TiSiC2 in R3m, #160 / PET-OMat-S+D3(BJ) (machine-learned potential) / elastic constant C44 26.22 GPa
K4SnS4 in P-43m, #215 / PET-MAD-S 1.6 (machine-learned potential) / bulk modulus 20 GPa
ordered Sn0.25Si0.75 in P21/m, #11, same cell size and shape as GeSi3 / optB88-vdW (remark: doubtful) / density of states within about 0.4 eV of the Fermi level 0.109 states/eV per atom
MnS in P63/mmc, #194, under 15 GPa / GGA-PBE / change in volume -24.09 %
SiO2 in Pna21, #33, +3.6% strain applied along the [010] axis / GGA-PBEsol (remark: doubtful) / lattice constant b 7.323 Å
WC-type VN in P-6m2, +1% uniaxial strain along [1-100] / WC (remark: doubtful) / density of states within about 0.2 eV of the Fermi level 0.149 states/eV per atom
ordered Zr0.5Ti0.5N in R-3m, #166, ε_biax = +1% in the (0001) plane / GGA-PBEsol / density of states within about 0.2 eV of the Fermi level 0.396 states/eV per atom / energy relative to the unstrained cell 2.880 meV/atom / mean in-plane stress, positive in tension 4.551 GPa
WS3 in P6/mmm, #191 / vdW-DF-C09 / density of states within about 0.4 eV of the Fermi level 0.557 states/eV per atom
RuRh3Co2 in C2/m, #12 / SevenNet-l3i5 (machine-learned potential) / shear modulus (Hill average) 65.33 GPa / Young's modulus (Hill average) 177.4 GPa / Poisson's ratio (Hill average) 0.358 / longitudinal speed of sound in a polycrystal 5.158 km/s / transverse speed of sound in a polycrystal 2.428 km/s / elastic Debye temperature 344.4 K
ordered NbAs0.5P0.5 in Imm2, #44, +2% (001) biaxial strain, out-of-plane dimension fixed / GGA-PBE / lowest optical phonon at the zone centre (negative if imaginary) 147.4 cm⁻¹
ScGaN2 in C2/m, +1% biaxial strain in the (001) plane / PET-MAD-S 1.6 (machine-learned potential) / volume 10.6 Å³ per atom
LiCuIn2Se4 in I-4, #82, ε_biax = -2.4% in the (001) plane / HSE / computed smallest direct gap 1.342 eV; vs observed: unstrained LiCuIn2Se4 (alloy, I-42d): band gap 1.5 eV
MgCdZn2S4 in P3m1, #156, -0.75% strain applied along the [11-20] axis / PBE+D3(BJ)+U / hole mass (harmonic mean over directions) 0.607 m_e / energy relative to the unstrained cell 0.251 meV/atom / uniaxial stress, positive in tension -0.490 GPa
Na3NbO8 in I-42m, #121 / SevenNet-0 (machine-learned potential) / lowest optical phonon at the zone centre (negative if imaginary) -55.48 cm⁻¹
Cu2ZnSnSSe3 in Cm, #8 / PBEsol+D3(BJ) / volume 21.2 Å³ per atom
Sc6CoTe2 in P-62m, #189, -0.5% strain applied along the [0001] axis / GGA-PBE / density of states within about 0.2 eV of the Fermi level 1.233 states/eV per atom
SrBaHfSnO6 in P4/mmm / GGA-PBEsol / computed smallest direct gap 2.209 eV
La3MnBr3 in Pm-3m / GGA-PBEsol (remark: not the ground state; doubtful: it includes the strain energy of another functional's geometry) / formation energy -1.12 eV per atom
VZn3 in Pm-3m, -1.5% biaxial strain in the (001) plane / GGA-PBE / volume 13.8 Å³ per atom; vs observed: unstrained VZn3 (Pm-3m): volume 14.24 Å³/atom (diffraction)
In8TeSSe6 in Cm, #8 / LDA (remark: doubtful: the gap is so narrow that the bands may be inverted) / hole mass (harmonic mean over directions) 0.086 m_e
PdNiSi2 in Pmn21, #31, -3% strain applied along the [010] axis / SevenNet-0 (machine-learned potential) (remark: doubtful: it relaxed to a cell whose proportions differ from the given one's by over 8%) / energy relative to the unstrained cell 3.501 meV/atom / uniaxial stress, positive in tension -2.681 GPa
hcp Ag / SevenNet-l3i5 (machine-learned potential) / volume 18.1 Å³ per atom; vs observed: volume 17.81 Å³/atom (diffraction)
Mg3CdZn2O6 in Cm, +2% biaxial strain in the (001) plane / LAK (remark: doubtful) / hole mass (harmonic mean over directions) 1.113 m_e
SnO in Cmc21, #36, under 4 GPa / HSE06@PBE / computed smallest direct gap 2.031 eV; vs observed: SnO (P4/nmm) at ambient pressure: smallest direct gap 2.27 eV